MoLuO4Br (P-1), -1.6% strain applied along the [001] axis / HSE06 hybrid DFT / lattice parameter along the a axis: 5.977 Å / lattice constant b: 6.588 Å / c: 6.832 Å / density: 5.716 g/cm³ / average nearest-neighbor distance: 1.974 Å / shortest O–neighbor distance in the first coordination shell: 1.734 Å
C4N6 (Cmce), at a pressure of 6 GPa / r2SCAN+D3(BJ) / lattice parameter along the a axis: 5.701 Å / lattice constant b: 8.254 Å / c: 9.120 Å / density: 2.044 g/cm³ / average nearest-neighbor distance: 1.245 Å / shortest C–neighbor distance in the first coordination shell: 1.146 Å [expt.: C4N6 (Cmce): a = 6.675, b = 9.034, c = 9.428 Å (150 K, diffraction, on the paper's own axes)]
Zn2CdMg2S5 (I-4m2) / r2SCAN meta-GGA / lattice parameter along the a axis: 3.945 Å / c: 28.12 Å / density: 3.430 g/cm³ / average nearest-neighbor distance: 2.406 Å / shortest Cd–neighbor distance in the first coordination shell: 2.528 Å / d_max from Cd to its first coordination shell: 2.528 Å
InGa2Al3As6 (P3m1) / r2SCAN meta-GGA / lattice parameter along the a axis: 4.049 Å / c: 20.05 Å / density: 4.577 g/cm³ / average nearest-neighbor distance: 2.473 Å